Simulation summary

r2SCAN run on Cs4SeS4 (P-43m), +4.5% biaxial strain in the (111) plane finished: calculated lowest direct bandgap = 1.682 eV
r2SCAN run on orthorhombic tridymite (SiO2) (C2221), +1.5% uniaxial strain along [010] finished: calculated lowest direct bandgap = 6.300 eV; vs experimental value: unstrained SiO2 (P42/mnm): optical gap 8.75 eV (single crystal, 290 K, optical absorption threshold)
PBE0@PBE run on ordered Sn0.75Si0.25O2 (P2/m) finished: calculated lowest direct bandgap = 4.013 eV
r2SCAN run on Tl6SiGeF14 (Cmmm), at 6 GPa finished: calculated lowest direct bandgap = 3.754 eV
LDA run on tetragonal SnF2, -1% biaxial strain in the (001) plane finished: calculated lowest direct bandgap = 3.620 eV
PBE0 run on Ga3As2Sb (Imm2) finished: calculated lowest direct bandgap = 1.688 eV
HSE06@PBE run on SiAs2O7 (P63/m), on the lattice of SiP2O7 finished: calculated lowest direct bandgap = 5.476 eV
HSE06@PBE run on SnC (P63mc) finished: calculated lowest direct bandgap = 1.387 eV